formula, space group, case, experimental value, theory, remark, formation energy from the elements [eV atom⁻¹]
Ge6SSe2Te3, C2, -, -, PW91, doubtful: it includes the strain energy of another functional's geometry, -0.15
Ni2AgIn3, Cmmm, -, -, rSCAN, doubtful: it includes the strain energy of another functional's geometry, -0.13
Cd2MgSe3, P3m1, -, -, PET-OMAD-S (machine-learned potential), -, -0.78
Bi3SbSe6, R3m, -, -, revPBE+D3(BJ), doubtful: it includes the strain energy of another functional's geometry, -0.37
Hf2TaMoSi4, Pmm2, -, -, AM05, doubtful: it includes the strain energy of another functional's geometry, -0.41
Sc2Al3GaN6, P4mm, -, -, SevenNet-0 (machine-learned potential), -, -1.21
Re2MoO9, Cmmm, -, -, DFT (PBE), -, -1.67
ZrCo2H4, I4_1/a, -, -, DFT (PBEsol), doubtful: it includes the strain energy of another functional's geometry, -0.35
Ga4Se3S, Cm, -, -, PET-OMat-S+D3(BJ) (machine-learned potential), -, -0.59
WSiC2, Pm, -, -, DFT-LDA, -, 0.30
CoPt, Pm-3m, -, CoPt (P4/mmm): formation enthalpy -25 kJ/mol (thermochemical compilation), DFT (PBE), -, 0.08
IrCo2NiAl4, Pmm2, -, -, DFT (PBEsol), -, -0.70
Cs2SiF6, Fm-3m, -, formation enthalpy -2801 kJ/mol (298 K), LAK, doubtful: it includes the strain energy of another functional's geometry, -3.44
TaAl, P-6m2, -, TaAl (phase not stated): formation enthalpy -0.416 eV/atom (298 K), DFT-LDA, -, -0.17
GaB3N2P2, P21/m, -, -, r²SCAN+rVV10, doubtful: it includes the strain energy of another functional's geometry, -0.15
InGaSbAs, P3m1, -, -, MACE-MPA-0 (machine-learned potential), -, -0.14
Sc2GeSiO7, Cm, -, -, DFT (PBE), -, -2.82
Nb2GeS, Imm2, -, -, revTPSS, doubtful: it includes the strain energy of another functional's geometry, -0.75
GeSi2C3, P3m1, -, -, MACE-MPA-0+D3(BJ) (machine-learned potential), -, -0.08
Sr3NbRu2O9, Cmmm, -, -, revPBE, doubtful: it includes the strain energy of another functional's geometry, -2.13
Ba2PbGeF12, C2/m, -, -, DFT (PBEsol), -, -2.91
MgInAlO4, R3m, -, -, r2SCAN meta-GGA, -, -2.67
CsNO, Amm2, -, -, DFT-LDA, -, -0.48
SnSi3, Cm, -, -, r2SCAN meta-GGA, doubtful: it includes the strain energy of another functional's geometry, 0.17
Ru2Co3Cu5, P-6m2, -, -, SevenNet-0 (machine-learned potential), -, 0.10
Nb2Si3C3Sn2, P3m1, -, -, r2SCAN meta-GGA, doubtful: it includes the strain energy of another functional's geometry, 0.35
ZrHfSiGe, Pmm2, -, -, revTPSS, doubtful: it includes the strain energy of another functional's geometry, -0.63
HfSiW2O10, Pmm2, -, -, DFT (PBE), doubtful: it includes the strain energy of another functional's geometry, -2.36
ZrSnS2Se2, -, sheet, -, DFT (PBEsol), -, -0.87
TaSnPt2S8, P2/m, -, -, PET-OMat-S (machine-learned potential), doubtful: it includes the strain energy of another functional's geometry, -0.46
LaAl6, Pm-3m, -, -, r2SCAN meta-GGA, -, 0.48
Mo3SnS8, P-6m2, -, -, PET-OMAD-S (machine-learned potential), doubtful: it includes the strain energy of another functional's geometry, -0.69